crystal, space group, case, theory, remark, mean atomic volume [Å^3/atom], measured
InGa3N4, Cm, +0.5% biaxial strain in the (100) plane, GFN1-xTB (tight binding), -, 14, -
Ir1 Mn3 Mo3 Pt1, Pm, "biaxial ε_∥ = +1.5%, (001) plane", DFT (LDA), -, 13, -
As4 Ga1 Sc2 Y1, Pmmm, 5 GPa, DFT-PBE, -, 21, -
B8 N7 P1, Fmm2, -, DFT (LDA), -, 10, -
O4 W1 Zr1, P4/mmm, -, DFT (LDA), -, 10, -
NdCd, Pm-3m, +1% biaxial strain in the (110) plane, LAK, -, 33, -
Se2 Zr1, P-3m1, uniaxial [1-100] strain of +2%, GFN1-xTB (tight binding), doubtful: it relaxed to a cell whose proportions differ from the given one's by over 8%, 25, -
ordered InTe0.125S0.125Se0.75, R3m, -, PBE+D3(BJ), -, 30, -
Co1 Pt1 Ru2 Si8, R3m, -, DFT-PBE, -, 15, -
As1 In1, -, -, RPBE, -, 31, volume = 27.79 Å³/atom (diffraction)
N6 Ta1 W5, Pm, "biaxial ε_∥ = +0.8%, (001) plane", DFT-PBE, -, 11, -
O6 Ru1 Sr2 Ti1, P4/mmm, "biaxial ε_∥ = +2.4%, (001) plane", PET-OMat-S (machine-learned potential), -, 13, -
L21 VFe2Al, -, -, DFT-PBE, -, 12, -
CdAs2, I4122, -, PBEsol+D3(BJ), -, 23, -
ordered In0.8Ga0.2P, Imm2, uniaxial [001] strain of -2.4%, DFT-PBEsol, -, 24, -
Mg1 O6 Zn5, P3m1, "biaxial ε_∥ = -1.5%, (10-10) plane", DFT-PBEsol, -, 12, -
ordered GeSe0.5Te0.5, Cm, "biaxial ε_∥ = +1%, (010) plane", DFT (LDA), -, 24, -
GeSi3O8, C2, -2% uniaxial strain along [001], DFT (LDA), -, 13, -
O8 Ta1 V3, Pmmm, -, PET-OMat-S (machine-learned potential), -, 11, -
C1 Hf1 N1 Ta1, Pmm2, -, MACE-MPA-0 (machine-learned potential), -, 12, -
Co1 Rh1, R-3m, -, revPBE, -, 13, -
Nb1 O4 Zr1, P-4m2, "biaxial ε_∥ = +1.5%, (100) plane", DFT-PBE, -, 11, -
CdZn3Te4, P3m1, -1.2% biaxial strain in the (0001) plane, bond-order (force field), -, 28, -
Nb1 Sn2, Fddd, uniaxial [001] strain of +1.2%, DFT-PBEsol, -, 22, unstrained Nb1 Sn2 (Fddd): volume = 22.19 Å³/atom (diffraction)